Simulation summary

According to r2SCAN+rVV10, CuMg2InSe4 (space group Cm) has a cell volume per atom of 25.1 Å^3/atom. According to r2SCAN, PdFe₃N (space group #221) has a cell volume per atom of 11.4 Å^3/atom. According to r2SCAN, SnMnCo₂ (space group #216) has a cell volume per atom of 14.0 Å^3/atom. In experiments on SnMnCo2 (Fm-3m), the volume is 13.57 Å³/atom (diffraction). At the r2SCAN+rVV10 level, zinc-blende ZnS (space group #216) shows a cell volume per atom of 19.4 Å^3/atom. In experiments on it, the volume is 19.84 Å³/atom (diffraction). At the LDA level, full-Heusler AlAu₂Sc shows a cell volume per atom of 16.8 Å^3/atom. At the HSE06 level, titanium dioxide(B) (space group #12) shows a cell volume per atom of 11.8 Å^3/atom. In experiments on TiO2 (P42/mnm), the volume is 10.39 Å³/atom (diffraction). At the r2SCAN level, CdSb-type zinc monoarsenide shows a cell volume per atom of 19.4 Å^3/atom. In the lab, it shows a volume of 19.46 Å³/atom (100 K, diffraction). According to r2SCAN, orthorhombic lithium thioindate has a cell volume per atom of 22.9 Å^3/atom. In experiments on LiInS2 (Pna21), the volume is 22.43 Å³/atom (diffraction).